First-principles data

Task: estimate the PBEsol result for LaRhNiP2 [I-4m2, No. 119] (remark: without LO-TO splitting).
Answer: highest zone-center phonon 333 cm⁻¹

Q: What does r2SCAN give for Mg3Cd3HfO8 [C2/m]?
A: The mean electronic relative permittivity is 3.936 and the long-wavelength refractive index (mean over directions) is 1.984.

Q: What does r2SCAN give for K2PbSe2O8 [R-3m, No. 166]?
A: The computed band gap is 4.32 eV.

Q: What does SevenNet-0 (machine-learned potential) give for WInO4 [P21/c, No. 14] (uniaxially strained by -2.4% along [100]) (remark: without LO-TO splitting)?
A: The highest zone-center phonon is 722 cm⁻¹.

Task: estimate the PBEsol result for Ga8P4As3Sb [P3m1, No. 156].
Answer: computed band gap 0.00 eV

Q: What does PET-OMat-S (machine-learned potential) give for Mo2BSn [P63/mmc, No. 194]?
A: The elastic constant C44 is 93.53 GPa, the Poisson's ratio (Hill average) is 0.283, the longitudinal speed of sound in a polycrystal is 5.446 km/s, the transverse speed of sound in a polycrystal is 2.997 km/s and the elastic Debye temperature is 401.1 K.

Task: estimate the rVV10 result for ZrS2Br2 [C2/m] (-1% biaxial strain in the (001) plane).
Answer: volume 26.3 Å³ per atom

Task: estimate the HISS+SOC result for Ba2Rh4Ga2AsP [Amm2, No. 38].
Answer: density of states within about 0.4 eV of the Fermi level 0.194 states/eV per atom

Q: What does RPA@r²SCAN give for ordered Sc0.25Al0.75N [Amm2, No. 38]?
A: The formation energy is -1.54 eV per atom.

Task: estimate the vdW-DF result for BaSrNBr [R3m, No. 160].
Answer: volume 28.2 Å³ per atom

Q: What does AM05 give for HgInSbS [Cm, No. 8]?
A: The volume is 30.8 Å³ per atom.

Q: What does r2SCAN give for Sc3RuAg2 [P4/mmm, No. 123] (+2% [001] uniaxial strain, lateral dimensions fixed) (remark: without LO-TO splitting)?
A: The highest zone-center phonon is 283 cm⁻¹.

Q: What does r2SCAN give for Nb2AlN [P63/mmc, No. 194]?
A: The density of states within about 0.2 eV of the Fermi level is 0.264 states/eV per atom.

Task: estimate the HSE06 result for KHBr2 [R-3m] (-1.2% uniaxial strain along [1-100]).
Answer: computed smallest direct gap 5.607 eV, energy relative to the unstrained cell 0.084 meV/atom and uniaxial stress, positive in tension -0.059 GPa

Q: What does rVV10 give for ZrSnTe4 [P3m1, No. 156]?
A: The volume is 33.0 Å³ per atom.

Task: estimate the optPBE-vdW result for TiTa2V3C3 [P3m1].
Answer: volume 12.4 Å³ per atom

Q: What does OFR2 give for SrZnSi3 [I4mm, No. 107]?
A: The computed band gap is 0.00 eV.

Task: estimate the PET-OMat-S (machine-learned potential) result for Li2Cu3Ni3 [Fmmm, No. 69].
Answer: bulk modulus 117 GPa

Q: What does non-SCC DFTB (tight binding) give for w-BN (uniaxially strained by -4.5% along [11-20])?
A: The volume is 6.1 Å³ per atom.
When unstrained BN (F-43m) is measured, the volume is 5.91 Å³/atom (diffraction).

Q: What does HSE06 give for HfPdGeSi [Pmn21, No. 31]?
A: The density of states within about 0.2 eV of the Fermi level is 0.298 states/eV per atom.

Task: estimate the r2SCAN result for c-BP (uniaxially strained by -2.4% along [001]) (remark: without LO-TO splitting).
Answer: highest zone-center phonon 834 cm⁻¹
Measurements on unstrained BP (zinc blende, F-43m) find a highest zone-centre phonon of 794 cm⁻¹ (300 K, Raman scattering).

Task: estimate the PBEsol result for CuPt7Ge2 [Cm, No. 8].
Answer: shear modulus (Hill average) 61.62 GPa, Young's modulus (Hill average) 168.5 GPa, Poisson's ratio (Hill average) 0.367, longitudinal speed of sound in a polycrystal 4.187 km/s, transverse speed of sound in a polycrystal 1.917 km/s and elastic Debye temperature 257.4 K

Task: estimate the HISS result for TiRuCoGa [F-43m, No. 216].
Answer: lowest optical phonon at the zone centre (negative if imaginary) 239.0 cm⁻¹

Q: What does vdW-DF3-opt2 give for CuPS [Pnma, No. 62] (remark: doubtful: it includes the strain energy of another functional's geometry)?
A: The formation energy is -0.29 eV per atom.